{"compound": "akimotoite (magnesium metasilicate)", "method": "rigid-ion Morse (force field)", "elastic constant C44 [GPa]": 64.19, "Poisson's ratio (Hill average)": 0.322, "longitudinal speed of sound in a polycrystal [km/s]": 9.002, "transverse speed of sound in a polycrystal [km/s]": 4.617, "elastic Debye temperature [K]": 733.3, "experiment": "C44 = 106 GPa (ilmenite, single crystal), Poisson's ratio = 0.24 (akimotoite), longitudinal speed of sound = 10.1 km/s (ilmenite, 298 K, isotropic average from elastic moduli), transverse speed of sound = 5.9 km/s (ilmenite, 298 K, isotropic aggregate (VRH)), Debye temperature = 943 K (from elastic constants, from the density and sound velocities measured by Weidner and Ito)"}
{"compound": "ordered CdSe₀.₅Te₀.₅", "space_group": "P3m1", "method": "DFT (LDA)", "elastic constant C44 [GPa]": 12.22, "Poisson's ratio (Hill average)": 0.372, "longitudinal speed of sound in a polycrystal [km/s]": 3.433, "transverse speed of sound in a polycrystal [km/s]": 1.551, "elastic Debye temperature [K]": 167.4}
{"compound": "PbSeTeZn", "space_group": "P3m1", "method": "DFT-PBE", "elastic constant C44 [GPa]": -4.08}
{"compound": "In2PSb", "space_group": "P-4m2", "method": "MACE-MPA-0+D3(BJ) (machine-learned potential)", "elastic constant C44 [GPa]": 26.92, "Poisson's ratio (Hill average)": 0.346, "Vickers hardness (empirical estimate) [GPa]": 2.786, "longitudinal speed of sound in a polycrystal [km/s]": 3.852, "transverse speed of sound in a polycrystal [km/s]": 1.870, "elastic Debye temperature [K]": 201.2}
{"compound": "face-centered cubic palladium", "method": "AM05", "elastic constant C44 [GPa]": 81.15, "Poisson's ratio (Hill average)": 0.375, "longitudinal speed of sound in a polycrystal [km/s]": 4.813, "transverse speed of sound in a polycrystal [km/s]": 2.149, "elastic Debye temperature [K]": 295.8, "experiment": "C44 = 71.2 GPa (0 K, adiabatic), Poisson's ratio = 0.39 (fcc), longitudinal speed of sound = 4540 m/s (fcc, 293 K), transverse speed of sound = 1900 m/s, or 1.9 km/s (fcc), Debye temperature = 275 K"}
{"compound": "gallium phosphide (GaP)", "space_group": "P6₃mc", "system": "at the lattice parameters of InP", "method": "DFT-PBE", "elastic constant C44 [GPa]": 31.04, "Poisson's ratio (Hill average)": -0.056, "longitudinal speed of sound in a polycrystal [km/s]": 4.459, "transverse speed of sound in a polycrystal [km/s]": 3.235, "elastic Debye temperature [K]": 349.2, "experiment": "unstrained GaP (F-43m): Poisson's ratio = 0.244 (isotropic average of measured elastic constants), longitudinal speed of sound = 6.33 km/s, transverse speed of sound = 3.75 km/s; unstrained GaP (cubic, F-43m): Debye temperature = 445 K (300 K)"}
{"compound": "InGaNAs", "space_group": "P3m1", "method": "SevenNet-0 (machine-learned potential)", "elastic constant C44 [GPa]": 20.36}
{"compound": "zinc metastannate (ZnSnO₃)", "space_group": "R32", "method": "rigid-ion Morse (force field)", "elastic constant C44 [GPa]": 74.48, "Poisson's ratio (Hill average)": 0.296, "longitudinal speed of sound in a polycrystal [km/s]": 6.139, "transverse speed of sound in a polycrystal [km/s]": 3.305, "elastic Debye temperature [K]": 491.9}
{"compound": "ordered Ge₂.₅Si₀.₅N₄", "space_group": "R3̄m", "method": "PET-OMat-S (machine-learned potential)", "elastic constant C44 [GPa]": 152.4}
{"compound": "C₃Si₂Sn", "space_group": "P6₃mc", "method": "PET-OMat-S (machine-learned potential)", "elastic constant C44 [GPa]": 108.5, "Poisson's ratio (Hill average)": 0.201, "Vickers hardness (empirical estimate) [GPa]": 19.09, "longitudinal speed of sound in a polycrystal [km/s]": 8.464, "transverse speed of sound in a polycrystal [km/s]": 5.181, "elastic Debye temperature [K]": 735.9}
{"compound": "rock-salt HfN", "space_group": "Fm-3m", "method": "DFT-PBE", "elastic constant C44 [GPa]": 118.3, "Poisson's ratio (Hill average)": 0.255, "longitudinal speed of sound in a polycrystal [km/s]": 5.912, "transverse speed of sound in a polycrystal [km/s]": 3.389, "elastic Debye temperature [K]": 492.4, "experiment": "C44 = 150 GPa (rock salt), Poisson's ratio = 0.25 (cubic), Debye temperature = 421 K (calorimetric)"}
{"compound": "AlInS₄Zn", "space_group": "I4̄", "method": "PET-MAD-S 1.6+D3(BJ) (machine-learned potential)", "elastic constant C44 [GPa]": 34.57, "Poisson's ratio (Hill average)": 0.272, "longitudinal speed of sound in a polycrystal [km/s]": 4.768, "transverse speed of sound in a polycrystal [km/s]": 2.667, "elastic Debye temperature [K]": 315.8}
{"compound": "AlAs₄GaSc₂", "space_group": "P4/mmm", "method": "PET-MAD-S 1.6 (machine-learned potential)", "elastic constant C44 [GPa]": 24.61}
{"compound": "Ba₂HfNbO₆", "space_group": "P4/mmm", "method": "MACE-MPA-0 (machine-learned potential)", "elastic constant C44 [GPa]": 67.98, "Poisson's ratio (Hill average)": 0.278, "longitudinal speed of sound in a polycrystal [km/s]": 6.012, "transverse speed of sound in a polycrystal [km/s]": 3.336, "elastic Debye temperature [K]": 452.4}
{"compound": "Mo₃N₄Nb", "space_group": "P6̄m2", "method": "PET-MAD-S 1.6 (machine-learned potential)", "elastic constant C44 [GPa]": 193.7}
{"compound": "Ge₃N₈Zr₃", "space_group": "R3", "method": "PET-OMat-S (machine-learned potential)", "elastic constant C44 [GPa]": 61.91, "Poisson's ratio (Hill average)": 0.304, "longitudinal speed of sound in a polycrystal [km/s]": 5.902, "transverse speed of sound in a polycrystal [km/s]": 3.132, "elastic Debye temperature [K]": 440.3}